{"formula": "BiIn7As8S32", "sg": "No. 82", "xc": "HSEsol", "calculated electronic band gap [eV]": 2.12}
{"formula": "Bi2GeTe4", "sg": "No. 160", "xc": "r2SCAN+D4", "remark": "without spin-orbit coupling", "calculated electronic band gap [eV]": 0.50, "measured": "Bi2GeTe4 (R-3m): band gap = 0.2 eV"}
{"formula": "Sc4Sn2C", "sg": "No. 139", "xc": "r2SCAN meta-GGA", "calculated electronic band gap [eV]": 0.00}
{"formula": "NaSi2N3", "sg": "Cmc21", "xc": "HSE06 hybrid DFT", "calculated electronic band gap [eV]": 5.81}